MoTiS$_{4}$ (P$\bar{6}$m2, No. 187)
functional: PBE+D3(BJ)
atomic volume: 17.7 Å³ per atom

orthorhombic Nb2WRuO8 (Cmm2), +1% biaxial strain in the (001) plane
functional: PBE
strain-induced change in total energy: 2.856 meV/atom
direction-averaged in-plane stress σ$_{ip}$ (positive for tension): 4.283 GPa

CsCu2Cl3 (Cmcm)
functional: SevenNet-l3i5 (machine-learned potential)
atomic volume: 27.3 Å³ per atom
observed: volume = 26.32 Å³/atom (diffraction)

ordered KSn$_{0.5}$Ge$_{0.5}$O$_{2}$ (C2, No. 5)
functional: LAK
E$_{form}$: -1.78 eV/atom

In$_{2}$CO (R$\bar{3}$m, No. 166)
functional: PBEsol
remark: without LO-TO splitting
highest optical phonon frequency at Γ: 484 1/cm

FeS (I-4m2)
functional: r2SCAN
remark: doubtful: it relaxed to a cell whose proportions differ from the given one's by over 8%
theoretical bandgap: 0.36 eV
observed: FeS (phase not stated): band gap = 0.1 eV

Co3Pd (Pmm2)
functional: LDA
atomic volume: 11.2 Å³ per atom

ordered In$_{0.5}$Ga$_{0.5}$P$_{0.5}$As$_{0.5}$ (R3m, No. 160)
functional: r2SCAN
remark: without LO-TO splitting
highest optical phonon frequency at Γ: 323 1/cm

Ti3O5 (C2/m), +1% biaxial strain in the (100) plane
functional: PET-OMat-S (machine-learned potential)
atomic volume: 11.2 Å³ per atom
observed: unstrained Ti3O5 (C2/m): volume = 10.93 Å³/atom (diffraction)

ScYN$_{2}$ (Imma, No. 74)
functional: PET-OMat-S (machine-learned potential)
atomic volume: 13.2 Å³ per atom

ordered Ga$_{0.5}$Al$_{0.5}$N (P3m1, No. 156)
functional: PBE
theoretical smallest valence-to-conduction band gap at the same k-point: 2.690 eV

B2 IrAl
functional: LAK
atomic volume: 13.5 Å³ per atom